DFT results

InAl3As2Sb2 (R3m), biaxial ε∥ = +3%, (0001) plane
functional: r²SCAN
V/N: 29 Å3/atom

Ti2CuPdAl2 (C2/m)
functional: HSE06
V/N: 15 Å3/atom

Nb6CN5 (P-3m1)
functional: LDA
V/N: 11 Å3/atom

Ta4Ti2C3 (P31m)
functional: PBEsol
V/N: 13 Å3/atom

In (Cmcm)
functional: r²SCAN
V/N: 27 Å3/atom
experiment: In (I4/mmm): volume 26.02 Å³/atom (diffraction)

Mo6RuAl (Pm-3)
functional: HSE06
V/N: 15 Å3/atom

Pt7Pd (Fm-3m)
functional: GFN1-xTB (tight binding)
V/N: 17 Å3/atom

In2GaPSb2 (Cm)
functional: PBEsol
V/N: 29 Å3/atom

H4SnP2F2 (C2/m), biaxial ε∥ = -1%, (001) plane
functional: LDA
V/N: 13 Å3/atom

Cd4ZnSe2Te3 (R3m)
functional: SG4
V/N: 31 Å3/atom

Cs3NaMoWO8 (P3m1)
functional: HSE06
V/N: 21 Å3/atom

Al2NP (R3m), at 2.5 GPa
functional: PBEsol
V/N: 15 Å3/atom

anatase-type TaNO, biaxial ε∥ = -0.75%, (001) plane
functional: PET-OMAD-S (machine-learned potential)
V/N: 13 Å3/atom
experiment: unstrained TaNO (P21/c): volume 10.66 Å³/atom (diffraction)

KNbS2 (P-6m2)
functional: PBEsol
V/N: 19 Å3/atom
experiment: KNbS2 (P63/mmc): volume 19.65 Å³/atom (diffraction)

CaMnBr6 (C2)
functional: rVV10
V/N: 30 Å3/atom

Cs2SrMgBi2 (P-4m2)
functional: LAK
V/N: 46 Å3/atom

Pb4CdTe5 (Immm)
functional: PBEsol
V/N: 32 Å3/atom

Se (C2/m), at 2 GPa
functional: rVV10
V/N: 27 Å3/atom
experiment: Se (P21/c) at ambient pressure: volume 28.47 Å³/atom (173 K, diffraction)

InAl3BP5 (R3m)
functional: r²SCAN
V/N: 20 Å3/atom

LiSn2I5 (C2), +2% uniaxial strain along [100]
functional: PET-OMAD-S+D3(BJ) (machine-learned potential)
V/N: 35 Å3/atom

Ge3STe5 (P3m1)
functional: LDA
V/N: 25 Å3/atom

GaAlAs2 (R3m)
functional: PET-OMat-S (machine-learned potential)
V/N: 24 Å3/atom

MgCd4Te5 (I-4)
functional: PBEsol
V/N: 34 Å3/atom

BaCu2GeS4 (P3_121), biaxial ε∥ = +0.8%, (0001) plane
functional: MACE-MPA-0 (machine-learned potential)
V/N: 22 Å3/atom
experiment: unstrained BaCu2GeS4 (P31): volume 21.65 Å³/atom (diffraction)

Mg5SSe4 (R3m)
functional: PET-OMat-S (machine-learned potential)
V/N: 26 Å3/atom

Mg2Sn2P3As (C2), biaxial ε∥ = +2.25%, (001) plane
functional: SOGGA
V/N: 26 Å3/atom

CsLiZnTe2 (I-4m2)
functional: WC
V/N: 30 Å3/atom

Li6YLuBi4 (C2/m)
functional: HISS
V/N: 22 Å3/atom

CdZnSc4O8 (F-43m)
functional: PBEsol
V/N: 12 Å3/atom

BeMg4SSe4 (R3m)
functional: HSE06
V/N: 24 Å3/atom

FeP (I41md)
functional: PBEsol
V/N: 11 Å3/atom
experiment: FeP (Pna21): volume 11.65 Å³/atom (diffraction)

Y2CuAl (Fm-3m)
functional: HISS
V/N: 23 Å3/atom